Calculated properties

Task: estimate the DFT-PBEsol result for zinc-blende CdSe (F-43m).
Answer: mean atomic volume 28.2 A^3/atom
Experiment gives CdSe (P63mc) a volume of 28.05 Å³/atom (diffraction).

Q: What does DFT-PBE give for PbGeSi14 (P-42m)?
A: The mean atomic volume is 21.6 A^3/atom.

Task: estimate the DFT (r2SCAN) result for cubic zinc monosulfide.
Answer: energy per atom referenced to form 1 in space group P63mc -0.53 meV/atom

Q: What does DFT-PBEsol give for iridium palladium nickel silicide (IrPd2NiSi4) (Pm, #6)?
A: The enthalpy of formation is -0.65 eV atom⁻¹.

Q: What does SevenNet-0 (machine-learned potential) give for HfVSi4 (Amm2)?
A: The wavenumber of the lowest-lying optical phonon at the Brillouin zone centre (negative if imaginary) is 101.4 cm-1.

Q: What does HSE06@PBE give for magnesium zinc telluride (MgZnTe2) (Cm, #8)?
A: The calculated Eg (direct) is 2.558 eV.

Task: estimate the DFT (LDA) result for CSiTa2 (Pmm2, #25) (in the unit cell of Hf2CSi).
Answer: calculated band gap 0.00 eV

Task: estimate the DFT-PBEsol result for palladium platinum telluride (PdPtTe2) (Pmmm, #47) ([001] axis strained uniaxially by -1.5%).
Answer: lattice parameter a 3.992 angstrom, cell parameter along the b axis 4.017 angstrom, theoretical density 8.642 g/cm^3, mean NN distance 2.604 angstrom, shortest Pd–X distance (X in the first shell) 2.610 angstrom and maximum distance from Pd to its first-shell neighbors 2.610 angstrom

Q: What does Stillinger-Weber (force field) give for a freestanding sheet of moly disulfide (in the unit cell of MoSe2) (remark: without LO-TO splitting)?
A: The ω_max(Γ) is 502 cm-1.

Task: estimate the DFT-PBEsol result for BaHgPb intermetallic (C2/m, #12) (+4.5% (001) biaxial strain).
Answer: mean atomic volume 34.0 A^3/atom

Task: estimate the DFT (r2SCAN) result for Fe3CoNi2 intermetallic (Pmmm, #47).
Answer: total magnetic moment per atom 1.93 μ_B/atom

Task: estimate the rev-vdW-DF2 result for cobalt platinum nickel silicide (CoPt2NiSi4) (Pm, #6) (-3% (010) biaxial strain) (remark: doubtful: the average over energy may be far from the value at the Fermi level itself, and can even change the other way).
Answer: DOS within ~0.2 eV of EF 0.288 states/eV per atom

Task: estimate the DFT-PBE result for cesium lithium bismuth oxide (CsLi6BiO6) (R-3m, #166).
Answer: static dielectric constant κ 10.1

Q: What does DFT-PBEsol give for rock-salt PbTe (Fm-3m) (-1% biaxial strain in the (001) plane)?
A: The theoretical density is 8.475 g/cm^3, the mean NN distance is 3.190 angstrom, the shortest Te–X distance (X in the first shell) is 3.190 angstrom, the maximum distance from Te to its first-shell neighbors is 3.224 angstrom and the lattice strain perpendicular to the (001) planes is 0.071 %.
As measured, unstrained PbTe (Fm-3m) has a density of 8.16 g/cm³ (given as specific gravity).

Task: estimate the hybrid DFT (HSE06) result for ZrTiO4 (Cm).
Answer: calculated Eg (direct) 4.863 eV
When ZrTiO4 (alloy, Pbcn) is measured, the band gap is 3.65 eV (diffuse reflectance at room temperature).

Task: estimate the DFT-PBE result for tungsten zirconium nitride (W2ZrN3) (Immm, #71) (remark: doubtful: it includes the strain energy of another functional's geometry).
Answer: enthalpy of formation -0.60 eV atom⁻¹

Task: estimate the PBE+D3(BJ) result for ZrMo2ReS8 (P3m1).
Answer: lattice parameter a 3.262 angstrom, c lattice constant 23.76 angstrom, theoretical density 5.503 g/cm^3 and mean NN distance 2.435 angstrom

Task: estimate the r²SCAN+rVV10 result for GaBP2 (P-3m1).
Answer: DOS within ~0.2 eV of EF 0.283 states/eV per atom

Q: What does DFT-PBE give for gadolinium erbium vanadium oxide (GdErV2O8) (I-4m2, #119) (+1.2% [110]/[001] shear strain) (remark: doubtful: the cells may be in different spin or electronic states, so their differences needn't come from the stated change)?
A: The E_strain is -26.04 meV/atom.

Task: estimate the HSEsol result for a freestanding sheet of ClCrP (uniaxial ΔL/L0 = +1% along the in-plane direction orthogonal to a shortest lattice vector) (remark: doubtful).
Answer: EA 5.31 eV

Task: estimate the DFT-PBE result for titanium zirconium oxide (TiZr3O8) (Pmm2, #25).
Answer: calculated Eg (direct) 2.750 eV

Q: What does revPBE give for zirconium orthogermanate (Cmmm, #65)?
A: The calculated Eg (direct) is 1.054 eV.

Task: estimate the PET-MAD-S 1.6+D3(BJ) (machine-learned potential) result for Bi3SbTe6 (R3m, #160) (-3% (0001) biaxial strain).
Answer: E_strain 11.46 meV/atom and mean in-plane stress σ∥ (positive = tensile) -1.889 GPa

Task: estimate the DFT-PBEsol result for NaMgVO4 (Cmcm).
Answer: maximum distance from V to its first-shell neighbors 1.751 angstrom